Computed values

With PBE, we obtain for Ge3Si3N8 in Cc ((001) in-plane biaxial strain of +2.4%, no out-of-plane cell relaxation) an energy relative to the unstrained cell of 18.30 meV/atom and a mean in-plane stress, positive in tension of 10.13 GPa.
Calculations on KSbS2 in R-3m (lattice parameters set to KYS2 values) with PBE yield a mean distance to the nearest neighbour of 2.891 Å and a mean distance from the Sb site to its 6 nearest neighbours of 2.794 Å.
Calculations on SnSi2O6 in C2 with mBJ yield an electron effective mass of 0.80 electron masses.
Calculations on Cd2NF in P-3m1 (lattice parameters set to Ca2NF values) with r²SCAN yield a mean distance to the nearest neighbour of 2.434 Å and a mean distance from the Cd site to its 6 nearest neighbours of 2.516 Å.
With r²SCAN, we obtain for LiAlHf2O6 in P4/mmm a volume of 12.8 Å³ per atom.
Calculations on La2RuAlO6 in P4/mmm with PBE (remark: doubtful) yield a largest spin moment on one atom of 0.546 μB.
Calculations on Pb2FeNbO6 in P4/mmm with PBEsol yield a lattice constant a of 3.951 Å, a lattice constant c of 7.938 Å, a density of 8.832 g/cm³ and a mean distance to the nearest neighbour of 2.104 Å. In experiments on PbNb0.5Fe0.5O3 (alloy, rhombohedral perovskite, R3m), the density is 8.47 g/cm³ (ceramic, 298 K, X-ray density, X-ray diffraction).
Calculations on HfRhGe in P-62m (+0.75% biaxial strain in the (0001) plane) with PBEsol yield a density of states within about 0.2 eV of the Fermi level of 0.706 states/eV per atom, an energy relative to the unstrained cell of 1.037 meV/atom and a mean in-plane stress, positive in tension of 1.647 GPa.
With r²SCAN, we obtain for LuPb2NbO6 in P4/mmm a lattice constant a of 4.166 Å, a lattice constant c of 8.268 Å, a density of 9.005 g/cm³ and a mean distance to the nearest neighbour of 2.178 Å.
With MACE-MPA-0 (machine-learned potential), we obtain for MgGeCSe in R3m a lowest optical phonon at the zone centre (negative if imaginary) of 85.98 cm⁻¹.
With BLYP, we obtain for double perovskite Sr2CuWO6 (remark: doubtful: the run may have ended in a false, metastable or unconverged electronic or spin state) a calculated band gap of 0.00 eV.
With PBE, we obtain for Mg3SSeTe in P3m1 a calculated smallest direct gap of 1.426 eV.
With PET-OMat-S (machine-learned potential), we obtain for Ga2Al2SbPAs2 in Aem2 a bulk modulus of 61 GPa.
Calculations on Ti3Ag in Pm-3m with PBEsol yield a Poisson's ratio (Hill average) of 0.425, a longitudinal speed of sound in a polycrystal of 4.890 km/s, a transverse speed of sound in a polycrystal of 1.763 km/s and an elastic Debye temperature of 234.8 K.
With revPBE, we obtain for PbZrO3 in Amm2 (remark: doubtful: it includes the strain energy of another functional's geometry) a formation energy of -2.31 eV per atom.
With PBEsol, we obtain for Pb3HfZr2O9 in P3m1 a calculated smallest direct gap of 2.982 eV.
Calculations on LiAlO2 in R-3m with PET-OMat-S (machine-learned potential) (remark: doubtful: the cell is unstable against strain in DFT) yield an elastic constant C11 of 275.3 GPa, an elastic constant C12 of 74.73 GPa, an elastic constant C13 of 25.90 GPa, an elastic constant C33 of 411.7 GPa and an elastic constant C44 of -33.13 GPa.
With PBEsol, we obtain for Pb4C3Ge in Amm2 (-1% [001] uniaxial strain) a density of states within about 0.2 eV of the Fermi level of 0.196 states/eV per atom, an energy relative to the unstrained cell of 0.479 meV/atom and a uniaxial stress, positive in tension of -0.673 GPa.
With PBEsol, we obtain for HfSiC2 in R3m ((0001) plane strained biaxially by -1%) an energy relative to the unstrained cell of 2.867 meV/atom and a mean in-plane stress, positive in tension of -3.551 GPa.
Calculations on LaScO3 in C2/m with CHGNet 0.3.0 (machine-learned potential) yield a volume of 14.3 Å³ per atom. In the lab, LaScO3 (Pnma) shows a volume of 13.31 Å³/atom (diffraction).
With HSE06, we obtain for Sn5S3Se2 in Imm2 a calculated smallest direct gap of 0.313 eV.
With PET-OMat-S (machine-learned potential), we obtain for Ta2WMo2 in I4mm ((001) plane strained biaxially by -1.5%) an energy relative to the unstrained cell of 9.958 meV/atom and a mean in-plane stress, positive in tension of -6.513 GPa.
Calculations on WTi3O8 in Cm with PBEsol yield a density of states within about 0.4 eV of the Fermi level of 0.221 states/eV per atom.
With PET-OMAD-S (machine-learned potential), we obtain for CaSnZr2O6 in P4/mmm (at 4 GPa) a volume of 13.6 Å³ per atom.
With PET-OMAD-S (machine-learned potential), we obtain for ScB3N4 in Pmm2 (remark: doubtful: it includes the strain energy of another functional's geometry) a formation energy of -0.56 eV per atom.
Calculations on HgCu2 in P-3m1 with PBEsol yield a formation energy of 0.10 eV per atom.
With PBE, we obtain for PtNiGeSi in P21 (+3% biaxial strain in the (100) plane, other dimensions held) a density of states at the Fermi level of 0.394 states/eV per atom.
With PBE, we obtain for Hf5ZrC2N4 in P-3m1 a volume of 12.2 Å³ per atom.
Calculations on zinc-blende BeSe with MS2 yield a calculated smallest direct gap of 5.197 eV. Experiment gives it a smallest direct gap of 5.5 eV (zincblende, direct gap at zone centre).
With PET-MAD-S 1.6 (machine-learned potential), we obtain for HfSeN2S in I-4m2 (remark: without LO-TO splitting) a highest zone-center phonon of 678 cm⁻¹.
Calculations on AsFeO2S in Pmm2 with rev-vdW-DF2 yield a magnetic moment of 0.57 μB per atom.
Calculations on W3Ge2Si4 in Fmm2 ((010) plane strained biaxially by +1.6%) with r²SCAN yield a calculated band gap of 0.00 eV.